Computed values

hybrid DFT (HSE06) predicts that thortveitite-type Sc2Ge2O7 (C2/m) (at 3 GPa) has a lattice parameter along the a axis of 6.524 angstrom, a lattice parameter b of 8.654 angstrom, a unit-cell edge length c of 4.894 angstrom, a crystallographic density Dx of 4.274 g/cm³, a mean nearest-neighbour distance of 1.795 angstrom and a shortest bond length from Sc to its first coordination sphere of 2.065 angstrom. r²SCAN+rVV10 gives InGa5N5As (P3m1, no. 156) a lattice parameter along the a axis of 3.154 angstrom, a unit-cell edge length c of 19.17 angstrom, a crystallographic density Dx of 6.120 g/cm³ and a mean nearest-neighbour distance of 2.005 angstrom. r²SCAN+rVV10 gives platinum tantalum fluoride (PtTaF6) (C2/m, no. 12) (-1.2% (100) biaxial strain) a lattice parameter along the a axis of 8.301 angstrom, a lattice parameter b of 5.975 angstrom, a unit-cell edge length c of 4.885 angstrom, a crystallographic density Dx of 7.076 g/cm³, a mean nearest-neighbour distance of 1.947 angstrom and a shortest bond length from Pt to its first coordination sphere of 2.164 angstrom. In experiments on unstrained IrMn (P4/mmm), a = 2.726, c = 3.643 Å (diffraction). DFT (PBEsol) gives IrMn intermetallic (P4/mmm, no. 123) (+1.5% (001) biaxial strain) a lattice parameter along the a axis of 2.700 angstrom, a unit-cell edge length c of 3.534 angstrom, a crystallographic density Dx of 15.93 g/cm³, a mean nearest-neighbour distance of 2.602 angstrom, a shortest bond length from Mn to its first coordination sphere of 2.602 angstrom and a maximum first-shell bond length around manganese of 2.700 angstrom. hybrid DFT (HSE06) gives cadmium mercury sulfide (CdHg3S4) (Fmm2, no. 42) a lattice parameter along the a axis of 8.376 angstrom, a lattice parameter b of 8.372 angstrom, a unit-cell edge length c of 11.85 angstrom, a crystallographic density Dx of 6.735 g/cm³ and a mean nearest-neighbour distance of 2.559 angstrom. DFT (r2SCAN) predicts that ZrTiPd2 intermetallic (P4/mmm, no. 123) (-0.5% (001) biaxial strain) has a lattice parameter along the a axis of 3.086 angstrom, a unit-cell edge length c of 7.116 angstrom, a crystallographic density Dx of 8.624 g/cm³, a mean nearest-neighbour distance of 2.739 angstrom, a shortest bond length from Zr to its first coordination sphere of 2.991 angstrom and a maximum first-shell bond length around zirconium of 3.086 angstrom. DFT (PBEsol) gives copper cobalt rhodium fluoride (CuCoRhF6) (P312, no. 149) (↑↑ spin arrangement) a lattice parameter along the a axis of 5.215 angstrom, a unit-cell edge length c of 4.501 angstrom, a crystallographic density Dx of 5.316 g/cm³ and a mean nearest-neighbour distance of 2.034 angstrom. DFT (PBEsol) gives PuIr3B2 (P6/mmm) a lattice parameter along the a axis of 5.618 angstrom, a unit-cell edge length c of 2.893 angstrom, a crystallographic density Dx of 17.69 g/cm³, a mean nearest-neighbour distance of 2.293 angstrom, a shortest bond length from B to its first coordination sphere of 2.173 angstrom and a maximum first-shell bond length around boron of 2.173 angstrom. DFT (r2SCAN) predicts that Sr2MgCd3 (Cm) (remark: doubtful: two programs disagree under PBEsol) has a lattice parameter along the a axis of 11.71 angstrom and a unit-cell edge length c of 8.183 angstrom. In the lab, CdS (hexagonal, P63mc) at ambient pressure shows a density of 4.83 g/cm³ (293 K). hybrid DFT (HSE06) gives CdS (cadmium sulfide) (R3m, no. 160) (at 4.5 GPa) a lattice parameter along the a axis of 4.077 angstrom, a unit-cell edge length c of 29.86 angstrom, a crystallographic density Dx of 5.023 g/cm³, a mean nearest-neighbour distance of 2.493 angstrom, a shortest bond length from S to its first coordination sphere of 2.492 angstrom and a maximum first-shell bond length around sulfur of 2.497 angstrom. DFT (r2SCAN) predicts that yttrium ruthenium silicide (YRu4Si6) (I-42m, no. 121) has a lattice parameter along the a axis of 6.325 angstrom, a unit-cell edge length c of 8.840 angstrom, a crystallographic density Dx of 6.215 g/cm³ and a mean nearest-neighbour distance of 2.395 angstrom. hybrid DFT (HSE06) gives Cd4ZnHgSe5Te (Cm, no. 8) (uniaxial [001] strain of -3%) a lattice parameter along the a axis of 16.28 angstrom, a lattice parameter b of 4.379 angstrom, a unit-cell edge length c of 10.05 angstrom, a crystallographic density Dx of 5.947 g/cm³, a mean nearest-neighbour distance of 2.612 angstrom and a shortest bond length from Hg to its first coordination sphere of 2.660 angstrom. DFT (r2SCAN) predicts that Hf5NbC3 (P31m) has a lattice parameter along the a axis of 5.631 angstrom, a unit-cell edge length c of 5.241 angstrom, a crystallographic density Dx of 11.79 g/cm³ and a mean nearest-neighbour distance of 2.245 angstrom. DFT (r2SCAN) gives Sc3Ni4Zn2 (C2/m) a lattice parameter along the a axis of 7.581 angstrom, a lattice parameter b of 4.420 angstrom, a unit-cell edge length c of 7.945 angstrom, a crystallographic density Dx of 6.307 g/cm³, a mean nearest-neighbour distance of 2.510 angstrom and an interaxial angle β in the conventional cell of 98.24 deg. DFT (r2SCAN) predicts that Ag4Fe2Sn2Se7S (Pm, no. 6) (at 4 GPa) has a lattice parameter along the a axis of 6.762 angstrom, a lattice parameter b of 7.967 angstrom, a unit-cell edge length c of 7.164 angstrom, a crystallographic density Dx of 5.875 g/cm³, a mean nearest-neighbour distance of 2.412 angstrom and a shortest bond length from S to its first coordination sphere of 2.273 angstrom. DFT (r2SCAN) predicts that Ru6In5Sn intermetallic (Cmmm, no. 65) (-2% (001) biaxial strain) has a lattice parameter along the a axis of 4.442 angstrom, a lattice parameter b of 13.34 angstrom, a unit-cell edge length c of 6.554 angstrom, a crystallographic density Dx of 11.11 g/cm³, a mean nearest-neighbour distance of 2.740 angstrom and a shortest bond length from Sn to its first coordination sphere of 2.729 angstrom. DFT (r2SCAN) predicts that Co2CuPtNi2Si6 (Pm, no. 6) has a lattice parameter along the a axis of 6.534 angstrom, a lattice parameter b of 3.744 angstrom, a unit-cell edge length c of 6.845 angstrom, a crystallographic density Dx of 6.941 g/cm³, a mean nearest-neighbour distance of 2.295 angstrom and an interaxial angle β in the conventional cell of 108.9 deg. DFT (r2SCAN) predicts that Y4AgZn intermetallic (P4/mmm, no. 123) has a lattice parameter along the a axis of 3.578 angstrom, a unit-cell edge length c of 12.67 angstrom, a crystallographic density Dx of 5.413 g/cm³ and a mean nearest-neighbour distance of 3.095 angstrom. r²SCAN+D3(BJ) predicts that C4H6S2 (Fdd2, no. 43) (remark: doubtful) has a lattice parameter along the a axis of 6.829 angstrom. DFT (r2SCAN) gives Ru3CoAgAl4 intermetallic (Fmm2, no. 42) a lattice parameter along the a axis of 4.404 angstrom, a lattice parameter b of 13.10 angstrom, a unit-cell edge length c of 8.669 angstrom, a crystallographic density Dx of 7.676 g/cm³, a mean nearest-neighbour distance of 2.536 angstrom and a shortest bond length from Co to its first coordination sphere of 2.560 angstrom. DFT (r2SCAN) predicts that Pt3Ni5 intermetallic (R3m, no. 160) (spin-polarized, FM) has a lattice parameter along the a axis of 2.658 angstrom, a unit-cell edge length c of 50.32 angstrom, a crystallographic density Dx of 14.22 g/cm³ and a mean nearest-neighbour distance of 2.531 angstrom. DFT (r2SCAN) predicts that V3Ag (Pm-3m) has a lattice parameter along the a axis of 3.854 angstrom, a crystallographic density Dx of 7.563 g/cm³, a mean nearest-neighbour distance of 2.725 angstrom, a shortest bond length from V to its first coordination sphere of 2.725 angstrom and a maximum first-shell bond length around vanadium of 2.725 angstrom. DFT (r2SCAN) predicts that SnGe14Si (R3m, no. 160) has a lattice parameter along the a axis of 4.045 angstrom, a unit-cell edge length c of 79.24 angstrom, a crystallographic density Dx of 5.163 g/cm³ and a mean nearest-neighbour distance of 2.457 angstrom. DFT (PBEsol) predicts that CrFe5Al4 intermetallic (P4/mmm, no. 123) has a lattice parameter along the a axis of 2.812 angstrom, a unit-cell edge length c of 14.26 angstrom, a crystallographic density Dx of 6.469 g/cm³ and a mean nearest-neighbour distance of 2.427 angstrom.